Calculated properties

crystal & symmetry & system & functional & volume [Å³ per atom] & observed \\
\hline
anti-Ruddlesden-Popper Ca4OP2 & - & spin polarisation off & r2SCAN & 22 & - \\
CuPdSe2 & C2/m & - & r²SCAN+rVV10 & 19 & - \\
MgGaO(BO3) & Pnma & - & r²SCAN+rVV10 & 9 & - \\
Ti7Te & Fm-3m & - & PBEsol & 17 & - \\
Sc-Al compound Sc2Al & P6_3/mmc & - & r2SCAN & 21 & - \\
In24IrO72Si23 & C2 & - & r2SCAN & 13 & - \\
RuIr3O8 (ruthenium iridium oxide) & Immm & - & r2SCAN & 11 & - \\
La2Si2O7 (lanthanum disilicate) & C2/m & - & r²SCAN+rVV10 & 15 & La2Si2O7 (P-1): volume = 13.17 Å³/atom (diffraction) \\